Computed values

LaPd4Au intermetallic [Cmmm] | LDA (VWN) | electronic density of states near the Fermi level (within about 0.2 eV): 0.561 states/eV per atom
Na [Im-3m], -1.5% biaxial strain in the (111) plane | r²SCAN+D3(BJ)-ATM | electronic density of states near the Fermi level (within about 0.2 eV): 0.430 states/eV per atom | average Fermi velocity: 11.32 10⁵ m/s | free-carrier plasma energy averaged over all directions: 6.260 eV | intraband plasma frequency ωp (E ∥ ab): 6.264 eV | free-carrier plasma energy in the c direction: 6.250 eV | directionally averaged resistivity–mean free path product: 13.79 10⁻¹⁶ Ω m²; vs experiment: unstrained Na (Im-3m): plasma energy 5.91 eV (from optical plasma edge, core polarisation neglected); unstrained Na (bcc, Im-3m): plasma energy 5.71 eV (optical)
scandium titanium aluminum nitride (Sc2TiAlN) [P4/mmm] | DFT-LDA | electronic density of states near the Fermi level (within about 0.2 eV): 0.618 states/eV per atom
SrCuZn intermetallic [P4/nmm] | r²SCAN | electronic density of states near the Fermi level (within about 0.2 eV): 0.573 states/eV per atom | free-carrier plasma energy averaged over all directions: 4.646 eV | intraband plasma frequency ωp (E ∥ ab): 5.330 eV | free-carrier plasma energy in the c direction: 2.820 eV | directionally averaged resistivity–mean free path product: 14.78 10⁻¹⁶ Ω m² | resistivity–mean free path product in the basal plane: 11.53 10⁻¹⁶ Ω m²
AlInPSb [R3m], ε_biax = -1.2% in the (0001) plane | GGA-PBEsol | electronic density of states near the Fermi level (within about 0.2 eV): 0.109 states/eV per atom | elastic strain energy: 2.731 meV per atom | average in-plane normal stress (+ tensile, − compressive): -1.286 GPa
Mg2CoSn [P63/mmc], +2% uniaxial strain along [11-20], other dimensions held | r²SCAN+rVV10 | electronic density of states near the Fermi level (within about 0.2 eV): 0.582 states/eV per atom | elastic strain energy: 3.960 meV per atom | uniaxial normal stress (compression negative): 3.236 GPa
TaTi2SiC4 [P3m1], at 4.5 GPa | HSE | electronic density of states near the Fermi level (within about 0.2 eV): 0.361 states/eV per atom
Au6AgPd intermetallic [Cmmm], lattice fixed to that of Au6LiAg | HSE12 | electronic density of states near the Fermi level (within about 0.2 eV): 0.248 states/eV per atom
Mn3Si [Pm-3n] | HSE | electronic density of states near the Fermi level (within about 0.2 eV): 0.398 states/eV per atom | electron spin polarization in an energy window around EF: -27.76 % | maximum local spin moment: 4.047 μB; vs experiment: Mn3Si (Fm-3m): ordered moment 0.19 μB (single crystal, for Mn, single-crystal neutron diffraction)
dicalcium cuprate (Ca2CuO3) [Immm], ε_[100] = -1%, uniaxial | MS2 | electronic density of states near the Fermi level (within about 0.2 eV): 0.116 states/eV per atom
MgHfRh4Zn2 [P4/mmm] | optB88-vdW | electronic density of states near the Fermi level (within about 0.2 eV): 0.359 states/eV per atom
HfRuIrIn [F-43m] | WC | electronic density of states near the Fermi level (within about 0.2 eV): 0.126 states/eV per atom
CaScAu2Ga2 [P-3m1], at 8 GPa | DFT-LDA | electronic density of states near the Fermi level (within about 0.2 eV): 0.367 states/eV per atom
Cr2Rh intermetallic [Fd-3m] | rev-vdW-DF2 | electronic density of states near the Fermi level (within about 0.2 eV): 0.800 states/eV per atom
MgY3C [Pm-3m], +3% uniaxial strain along [110] | AM05 | electronic density of states near the Fermi level (within about 0.2 eV): 1.329 states/eV per atom | elastic strain energy: 5.319 meV per atom | uniaxial normal stress (compression negative): 2.650 GPa
hafnium tantalum tungsten carbide (Hf2TaWC4) [Cmmm] | r²SCAN | electronic density of states near the Fermi level (within about 0.2 eV): 0.285 states/eV per atom